First-principles data

In4AlSb5 (I-4m2) by GGA-PBEsol (remark: without LO-TO splitting) → ω_max(Γ) 299 cm^-1
PdCu4Sb (F-43m), +2.25% shear strain between [001] and [110] by PET-OMAD-S (machine-learned potential) (remark: without LO-TO splitting) → ω_max(Γ) 330 cm^-1
AsP (P-3m1), at 4 GPa by HSE06+D3(BJ) (remark: without LO-TO splitting) → ω_max(Γ) 449 cm^-1
InGaAl2N4 (P-42m), +1.6% biaxial strain in the (110) plane by r²SCAN (remark: without LO-TO splitting) → ω_max(Γ) 675 cm^-1
zinc blende HgS by PET-MAD-S 1.6+D3(BJ) (machine-learned potential) (remark: without LO-TO splitting) → ω_max(Γ) 158 cm^-1; vs experimental value: HgS (F-43m): highest zone-centre phonon 177 cm⁻¹ (film, optical spectra)
Cs2YLuS4 (P-3m1) by PET-MAD-S 1.6+D3(BJ) (machine-learned potential) (remark: without LO-TO splitting) → ω_max(Γ) 315 cm^-1
Ti2CO (P4/mmm) by MACE-MPA-0 (machine-learned potential) (remark: without LO-TO splitting) → ω_max(Γ) 462 cm^-1
Mo6AlGe (Pm-3) by MACE-MPA-0 (machine-learned potential) (remark: without LO-TO splitting) → ω_max(Γ) 334 cm^-1
LiHfRhSi (F-43m) by DFT-LDA (remark: without LO-TO splitting) → ω_max(Γ) 438 cm^-1
PbB2HfS6 (R-3) by MACE-MPA-0 (machine-learned potential) (remark: without LO-TO splitting) → ω_max(Γ) 691 cm^-1
RbNaHgF6 (P312) by PET-MAD-S 1.6 (machine-learned potential) (remark: without LO-TO splitting) → ω_max(Γ) 453 cm^-1
Ca2HfZrP4 (P2/m) by HSE (remark: without LO-TO splitting) → ω_max(Γ) 336 cm^-1
Na2SeI4 (I4/mmm) by GGA-PBEsol (remark: without LO-TO splitting) → ω_max(Γ) 163 cm^-1
Ga2AlP2As (P-3m1), at 4.5 GPa by r²SCAN (remark: without LO-TO splitting) → ω_max(Γ) 305 cm^-1
FeIrCu2 (P4mm) by HSE (remark: not the ground state; without LO-TO splitting) → ω_max(Γ) 249 cm^-1
PtO2 (P-3m1), on the lattice of NiO2 by PET-MAD-S 1.6+D3(BJ) (machine-learned potential) (remark: without LO-TO splitting) → ω_max(Γ) 688 cm^-1; vs experimental value: unstrained PtO2 (α, P-3m1): highest zone-centre phonon 560 cm⁻¹ (Eg, highest of Raman-active modes only, Raman scattering)